Simulation summary

BaCaYNbO6 in F-43m by GGA-PBE => atomic volume 15.0 Å³/atom
GeHf2O6 in C222, at 2 GPa by SevenNet-0 (machine-learned potential) => atomic volume 21.6 Å³/atom
CdSnS<sub>2</sub> in P-6m2 by rVV10 => atomic volume 31.2 Å³/atom
ZnCdSi2O6 in R3, at 10 GPa by GGA-PBEsol => atomic volume 9.3 Å³/atom
Ag<sub>6</sub>CSe in P-6m2 by PET-MAD-S 1.6 (machine-learned potential) => atomic volume 17.9 Å³/atom
Lu5Mn6Co13 in R-3m by GGA-PBE => atomic volume 13.8 Å³/atom
CuInSe<sub>2</sub> in Pmn2<sub>1</sub> by GGA-PBE => atomic volume 25.6 Å³/atom; vs experimental value: CuInSe2 (I-42d): volume = 24.29 Å³/atom (diffraction)
TaNbMo2Al12 in Pmmm, +1.5% biaxial strain in the (001) plane by GGA-PBEsol => atomic volume 15.6 Å³/atom
PdRu<sub>3</sub>Si<sub>4</sub> in Amm2 by MACE-MPA-0 (machine-learned potential) => atomic volume 13.5 Å³/atom
Rb<sub>2</sub>WCl<sub>6</sub> in Fm-3m, under 1 GPa pressure by r2SCAN meta-GGA => atomic volume 26.0 Å³/atom; vs experimental value: Rb2WCl6 (Fm-3m) at ambient pressure: volume = 27.42 Å³/atom (293 K, diffraction)
Cu4ICl3 in P-43m, -2% biaxial strain in the (111) plane by GGA-PBEsol => atomic volume 20.2 Å³/atom
YScN<sub>2</sub> in I4<sub>1</sub>/amd by PET-OMat-S+D3(BJ) (machine-learned potential) => atomic volume 12.9 Å³/atom